{"compound": "InGa3NSb3", "space_group": "No. 8", "method": "r2SCAN", "density [g/cm³]": 6.309, "mean distance to the nearest neighbour [Å]": 2.357, "lattice constant a [Å]": 5.829, "lattice constant b [Å]": 5.708, "lattice constant c [Å]": 11.43, "β of the conventional cell [°]": 103.3}
{"compound": "GaSe2", "space_group": "No. 1", "method": "DD-r²SCANH", "calculated band gap [eV]": 1.70}
{"compound": "Al3PSb2", "space_group": "No. 156", "method": "r2SCAN", "remark": "without LO-TO splitting", "highest zone-center phonon [cm⁻¹]": 420}
{"compound": "Rb2CrBr4", "space_group": "No. 139", "method": "vdW-DF-cx", "magnetic moment [μB per atom]": 0.57}
{"compound": "Mg2YFe2", "space_group": "No. 139", "method": "LAK", "formation energy [eV per atom]": 0.27}
{"compound": "Ba3PtAu2Sb3", "space_group": "No. 155", "method": "PET-OMat-S (machine-learned potential)", "lowest optical phonon at the zone centre (negative if imaginary) [cm⁻¹]": 43.10}
{"compound": "ceria (CeO2)", "space_group": "Fm-3m", "system": "+0.75% uniaxial strain along [001]", "method": "PBEsol", "lowest optical phonon at the zone centre (negative if imaginary) [cm⁻¹]": 276.4}
{"compound": "K2YO6I", "space_group": "No. 225", "system": "+2% biaxial strain in the (001) plane", "method": "rVV10", "lowest optical phonon at the zone centre (negative if imaginary) [cm⁻¹]": 77.01}
{"compound": "HfZrCSb", "space_group": "No. 186", "method": "LDA", "formation energy [eV per atom]": -0.88}
{"compound": "LiSn2I5", "space_group": "C2", "system": "+2% uniaxial strain along [100]", "method": "HSE12s+SOC", "calculated smallest direct gap [eV]": 1.763}
{"compound": "Ba2AgCuSb2", "space_group": "No. 187", "system": "on the lattice of Ba2AgCuAs2", "method": "TASK", "calculated band gap [eV]": 0.00}
{"compound": "RbLuSe2", "space_group": "R-3m", "method": "LDA", "formation energy [eV per atom]": -1.72}
{"compound": "Ru2AuAl3", "space_group": "No. 123", "system": "on the lattice of Ru2CuAl3", "method": "PBEsol", "phonon-limited resistivity at 300 K [μΩ cm]": 5.4}
{"compound": "orthorhombic ZnGeN2", "system": "+2% uniaxial strain along [100]", "experimental value": "unstrained ZnGeN2 (Pna21): band gap = 3.2 eV", "method": "BLYP", "calculated smallest direct gap [eV]": 1.981}
{"compound": "K2NaLiZn2Se4", "space_group": "C222", "method": "GW (G0W0@PBEsol)", "calculated band gap [eV]": 2.66}
{"compound": "stannite Ag2CoSnS4", "system": "+1.6% biaxial strain in the (100) plane", "method": "HSE06", "magnetic moment [μB per atom]": 0.00}
{"compound": "LuNbS4", "space_group": "No. 13", "method": "PET-MAD-S 1.6 (machine-learned potential)", "remark": "without LO-TO splitting", "highest zone-center phonon [cm⁻¹]": 445}
{"compound": "SiS2", "space_group": "No. 154", "system": "at 3 GPa", "experimental value": "SiS2 (bulk chain structure of edge-sharing tetrahedra, Ibam) at ambient pressure: highest zone-centre phonon = 630 cm⁻¹ (Raman)", "method": "PBEsol", "remark": "without LO-TO splitting", "highest zone-center phonon [cm⁻¹]": 548}
{"compound": "La2YC3O9F3", "space_group": "No. 38", "method": "PBEsol", "mean electronic relative permittivity": 3.354, "long-wavelength refractive index (mean over directions)": 1.831}
{"compound": "Pb2HgS3", "space_group": "No. 12", "method": "PBEsol", "formation energy [eV per atom]": -0.39}
{"compound": "Zn8SeTe7", "space_group": "No. 111", "method": "PBEsol+D3(BJ)", "remark": "doubtful: it includes the strain energy of another functional's geometry", "formation energy [eV per atom]": -0.34}
{"compound": "Ag5Sn", "space_group": "No. 155", "system": "on the lattice of Pd5Sn", "method": "r2SCAN", "resistivity times mean free path, ρλ (along c) [10⁻¹⁶ Ω m²]": 14.62}
{"compound": "PdCd", "space_group": "No. 51", "system": "on the lattice of PdAg", "method": "vdW-DF-C09", "density of states within about 0.4 eV of the Fermi level [states/eV per atom]": 0.280}
{"compound": "V5Cu", "space_group": "Cmmm", "method": "vdW-DF", "calculated band gap [eV]": 0.00}
{"compound": "Ti4GaSnN2", "space_group": "No. 187", "method": "PBEsol", "remark": "without LO-TO splitting", "highest zone-center phonon [cm⁻¹]": 592}
{"compound": "Hf3SnO8", "space_group": "No. 215", "method": "PET-OMat-S (machine-learned potential)", "volume [Å³ per atom]": 11.2}
{"compound": "α-SnS", "space_group": "No. 62", "system": "-1.5% uniaxial strain along [010]", "method": "PET-MAD-S 1.6 (machine-learned potential)", "remark": "without LO-TO splitting", "highest zone-center phonon [cm⁻¹]": 278}
{"compound": "CuAlS2", "space_group": "No. 115", "system": "at 3 GPa", "experimental value": "CuAlS2 (I-42d) at ambient pressure: volume = 18.38 Å³/atom (diffraction)", "method": "MS-B86bl", "volume [Å³ per atom]": 18.0}
{"compound": "HfTaAl2", "space_group": "No. 65", "system": "on the lattice of TiTaAl2", "method": "r2SCAN", "lowest optical phonon at the zone centre (negative if imaginary) [cm⁻¹]": 85.12, "electron-phonon coupling constant λ": 0.514, "electrons' mean free path at 300 K [nm]": 8.429}
{"compound": "VNbRh6", "space_group": "No. 123", "method": "HSE06", "calculated band gap [eV]": 0.00}
{"compound": "Li3NbO4", "space_group": "No. 44", "method": "BLYP", "remark": "doubtful", "hole mass (harmonic mean over directions) [m_e]": 3.225}
{"compound": "Mg5S4Se", "space_group": "No. 139", "method": "r2SCAN", "elastic Debye temperature [K]": 536.6}